Crystal & Symmetry & System & Functional & Remark & Result & expt. \\
\hline
LiCl & - & slab model of the (110) surface, about 12 Å thick & N12-SX & - & calculated smallest direct gap 5.214 eV & - \\
LaVO4 & I41/a & - & HISS+SOC & - & calculated band gap 5.5 eV & LaVO4 (monoclinic monazite, P21/c): band gap 3.5 eV (powder) \\
orthorhombic CsClF2 & Pnnm, orthorhombic & V_F[0], 32-atom cell & DFT (r2SCAN) & - & mean outward shift of the defect site's first shell of neighbours -0.232 Å; largest shift of a host atom 0.233 Å & - \\
(001) cubic Te surface & Pm-3m, cubic & 9.7 Å film & DFT (r2SCAN) & doubtful & work function 4.5 eV & Te (A8, P3121): work function 4.73 eV (thermionic) \\
orthorhombic ordered Zr0.5Ti0.5Ge0.5Si1.5 & C2221, orthorhombic & Zr_Si[0] (14-fold site), 36-atom cell & DFT (r2SCAN) & - & density of states within about 0.4 eV of the Fermi level 0.393 states/eV per atom & - \\
Nb7C3N4 & P-6m2 & P substituting for N (site 2 of 2), 8.33% P & r²SCAN-L & - & density of states within about 0.4 eV of the Fermi level 0.494 states/eV per atom & - \\
trigonal Cd2RaP2 & P-3m1, trigonal & Ge_P, 1 in 12 & DFT (r2SCAN) & doubtful: the moment doesn't fit the electron count, so bands are partly filled on this k-mesh & calculated widest gap near the Fermi level 0.635 eV; calculated gap between filled and empty levels 0.000 eV & - \\
tetragonal CrW3V4 & P4/mmm, tetragonal & Cr_V[0] (8-fold site), 32-atom cell, from the pure elements & hybrid DFT (HSE06) & doubtful: it includes the strain energy of another functional's geometry & formation energy 1.0 eV & - \\